FePt₂Ni₉ intermetallic (Cmmm, #65) by DFT (PBE) → volume 11.9 Å³ per atom
ytterbium carbide YbC₆ (P6₃/mmc, #194) by r2SCAN meta-GGA → density of states within about 0.4 eV of the Fermi level 0.305 states/eV per atom
ordered Hf₀.₅Ti₀.₅Si (Pmc2₁, #26), +2.4% axial strain in the [100] direction by r2SCAN meta-GGA → density of states within about 0.2 eV of the Fermi level 0.238 states/eV per atom
ordered CsCl₀.₆Br₀.₄ (Cmmm, #65), +2% axial strain in the [010] direction by DFT (PBEsol) → hole mass (harmonic mean over directions) 1.186 m_e, energy relative to the unstrained cell 0.924 meV/atom, uniaxial stress, positive in tension 0.447 GPa
ordered Ge₀.₀₆₂₅Si₀.₉₃₇₅ (Amm2, #38), under biaxial strain of +0.5% in the (010) plane by GFN1-xTB (tight binding) → volume 22.3 Å³ per atom
zirconium(IV) carbide (ZrC) (P6₃mc, #186) by PET-OMat-S (machine-learned potential) → lowest optical phonon at the zone centre (negative if imaginary) 102.8 cm⁻¹
Janus PtSSe (P3m1, #156), ordered P3m1 structure with 50% unlike-atom pairs by PBE+D3(BJ) → calculated band gap 0.00 eV
HfZrCu intermetallic (I4mm, #107) by DFT (PBEsol) → lattice constant a 3.159 Å, lattice constant c 11.06 Å, density 10.03 g/cm³, mean distance to the nearest neighbour 2.799 Å
NiAl₂ intermetallic (P3̄m1, #164), (0001) in-plane biaxial strain of +1.5%, no out-of-plane cell relaxation by r2SCAN meta-GGA (remark: doubtful) → mean Fermi velocity 6.058 10⁵ m/s
2H-carborundum, wurtzite input cell by DFT (PBE) (remark: doubtful: it includes the strain energy of another functional's geometry) → energy relative to the Imm2 structure -673.8 meV/atom
barium lead zirconium oxide BaPbZr₂O₆ (P4/mmm, #123), -3% axial strain in the [110] direction by DFT (PBEsol) → mean transverse strain 0.895 %
fluorite thorium(IV) oxide by PET-MAD-S 1.6 (machine-learned potential) (remark: without LO-TO splitting) → highest zone-center phonon frequency 444 cm⁻¹ [observed: highest zone-centre phonon 466 cm⁻¹ (by Raman spectroscopy, on a single crystal)]
Pb2NiWO6 (Fm-3m), +2% uniaxial strain along [001], other dimensions held by r2SCAN meta-GGA → calculated band gap 2.41 eV
CuAu-ordered copper indium ditelluride (P4̄m2, #115) by DFT (PBEsol) → energy relative to the P3m1 structure -51.08 meV/atom
ordered Cd₀.₅Zn₀.₅S (R3m, #160), under biaxial strain of -1% in the (0001) plane by Stillinger-Weber (force field) → energy relative to the unstrained cell 2.160 meV/atom, mean in-plane stress, positive in tension -1.567 GPa
HfTiIr2Si4 (Pm) by PET-MAD-S 1.6 (machine-learned potential) (remark: without LO-TO splitting) → highest zone-center phonon frequency 477 cm⁻¹
Sn₃CGe₂ (Cm, #8) by r2SCAN meta-GGA → formation energy 0.44 eV per atom
ordered Cd₀.₅Zn₀.₅Ga₂O₄ (F4̄3m, #216) by GFN1-xTB (tight binding) (remark: without LO-TO splitting) → highest zone-center phonon frequency 530 cm⁻¹
sodium indate (NaInO₂) (R3̄m, #166) by DFT (PBE) → density 5.448 g/cm³, mean distance to the nearest neighbour 2.295 Å, lattice constant a 3.285 Å, lattice constant c 16.61 Å, mean distance from the In site to its 6 nearest neighbours 2.237 Å [observed: a = 3.235, c = 16.35 Å (CsCl2I type)]
sinoite (disilicon dinitride oxide), under biaxial strain of -4.5% in the (010) plane by PBE+D3 → calculated band gap 5.75 eV
calcium titanium trioxide (CaTiO₃) (P4mm, #99) by GW (G0W0 from LDA) → calculated smallest direct gap 4.756 eV [observed: CaTiO3 (orthorhombic perovskite, Pnma): smallest direct gap 3.5 eV (Gamma-Gamma, approximate)]
magnesium copper selenide Mg₄CuSe₅ (I4/mmm, #139), under biaxial strain of +0.75% in the (001) plane by PET-OMat-S (machine-learned potential) → volume 20.4 Å³ per atom
tantalum niobium carbide TaNbC (P3m1, #156) by DFT-LDA → density of states within about 0.2 eV of the Fermi level 0.290 states/eV per atom, mean Fermi velocity 3.271 10⁵ m/s
Na3AsS4 (I-43m), on the lattice of Na3SbS4 by DFT (PBEsol) → calculated band gap 1.45 eV